* tetragonal Ge4 Nb4 Ta1 Ti1 (space group P4/m, #83), +2.25% (110) biaxial strain: PBEsol+DMFT long-time d-shell moment in the paramagnet (maximum over sites) 0.150 Bohr magnetons, highest instantaneous on-site magnetic moment of the d electrons 1.726 Bohr magnetons, quasiparticle mass enhancement 1.108
* Ba2TiO2S2 (space group P21/m): hybrid DFT (HSE06) theoretical min. direct gap 3.698 eV
* NaGaBi (space group C2/m), +2.4% shear strain between [100] and [010]: DFT (r2SCAN) (remark: doubtful: the cell may not be fully relaxed) τ$_{shear}$ 0.170 GPa
* tetragonal InBi (indium bismuthide) (space group P4/mmm, #123), at 2 gigapascals: DFT (PBEsol) atomic volume 27.6 Å³ per atom [lab value: InBi (P4/nmm) at ambient pressure: volume 29.88 Å³/atom (diffraction)]
* triclinic Br2 P1 (space group P$\bar{1}$, #2): PBE0 theoretical E$_{gap}$ 3.66 eV
* rhombohedral As3 Ga6 In1 Sb4 (space group R3m, #160), -2% (0001) biaxial strain: DFT (r2SCAN) strain energy 9.238 meV per atom, mean in-plane stress (negative in compression) -2.735 GPa
* face-centered cubic rhodium, +1% (110) biaxial strain: DFT (PBEsol) theoretical E$_{gap}$ 0.00 eV [lab value: unstrained Rh (Fm-3m): band gap 0 eV (a metal, no gap)]
* ferroelectric lithium niobate (space group R3c, #161): GW (G0W0@PBEsol) theoretical min. direct gap 5.107 eV [lab value: smallest direct gap 3.9 eV (single crystal, 298 K, direct transition)]
* cubic Cr1 Sn12 (space group Im$\bar{3}$, #204): DFT (LDA) (remark: doubtful: it includes the strain energy of another functional's geometry) formation energy 0.13 eV atom⁻¹
* rhombohedral Fe1 O6 Pb2 Zn1 (space group R3, #146), uniaxial strain ∥ [0001]: +1.5%: PET-OMat-S (machine-learned potential) strain energy 1.156 meV per atom, tension-positive uniaxial stress 2.014 GPa
* rhombohedral In3 O6 Sc1 (space group R$\bar{3}$, #148): DFT (PBEsol) lowest q = 0 optical phonon frequency ν$_{opt}$ (minus sign if imaginary) 89.75 cm-1, mean high-frequency relative permittivity 4.796, n$_∞$ (orientational average) 2.190, double refraction (n$_e$ − n$_o$) -0.036
* monoclinic C$_6$H$_4$ClNO (space group P2$_1$, #4), under biaxial strain of +2% in the (100) plane, other dimensions fixed: rev-vdW-DF2 (remark: doubtful) electron effective mass 4.26 m_e
* ScPt5Sb (space group P4/mmm), +2.4% uniaxial strain along [100]: DFT (r2SCAN) atomic volume 17.4 Å³ per atom
* rhombohedral As1 Hg1 In1 Se1 (space group R3m, #160), shear strain of +3.38% between the [1$\bar{1}$00] and [11$\bar{2}$0] directions: hybrid DFT (HSE06) theoretical E$_{gap}$ 0.15 eV
* alpha-Bi$_2$SeO$_5$ (space group Aem2, #39), +4.5% (010) biaxial strain: HSE06+D3(BJ) theoretical E$_{gap}$ 4.29 eV
* tetragonal Au1 Sb2 U1 (space group P4/nmm, #129): hybrid DFT (HSE06) magnetization M 0.00 μB/atom [lab value: saturation moment per atom 0.2 μB (1.9 K, spontaneous magnetization)]
* orthorhombic As2 Mg1 (space group Cmce, #64): TM atomic volume 21.1 Å³ per atom
* monoclinic Br1 Cl1 Sc2 Te2 (space group Cm, #8): revM06 theoretical min. direct gap 4.553 eV
* orthorhombic Al1 Co1 Pt3 Ti3 (space group C222, #21): MACE-MPA-0 (machine-learned potential) atomic volume 14.9 Å³ per atom
* tetragonal As2 Ga4 N1 P1 (space group P$\bar{4}$m2, #115): PET-MAD-S 1.6 (machine-learned potential) atomic volume 18.9 Å³ per atom
* tetragonal Al1 Zn1 Zr2 (space group P4/mmm, #123): DFT (PBEsol) elastic stiffness coefficient c$_{13}$ 91.78 GPa, elastic stiffness coefficient c$_{33}$ 150.6 GPa, elastic stiffness coefficient c$_{44}$ 90.30 GPa, VRH Poisson's ratio 0.318, longitudinal wave speed c$_L$ in a polycrystal 5.251 km/s, transverse acoustic velocity v$_T$ in polycrystalline form 2.715 km/s
* tetragonal Al1 B4 N5 (space group I$\bar{4}$m2, #119): PET-MAD-S 1.6+D3(BJ) (machine-learned potential) isotropic shear modulus μ (Hill approximation) 277.7 GPa, modulus of elasticity (Hill average) 646.2 GPa, elastic stiffness coefficient c$_{11}$ 760.8 GPa, elastic stiffness coefficient c$_{12}$ 13.45 GPa, elastic stiffness coefficient c$_{13}$ 169.2 GPa, elastic stiffness coefficient c$_{33}$ 659.8 GPa
* cubic Al1 Co1 Nb1 Ni1 (space group F$\bar{4}$3m, #216): DFT (PBEsol) VRH Poisson's ratio 0.389, longitudinal wave speed c$_L$ in a polycrystal 5.920 km/s, transverse acoustic velocity v$_T$ in polycrystalline form 2.527 km/s, Debye characteristic temperature from elastic data 363.1 K
* monoclinic Br4 Cl2 K1 Li1 Te1 (space group C2, #5): DFT (PBEsol) bulk modulus B$_0$ 13 GPa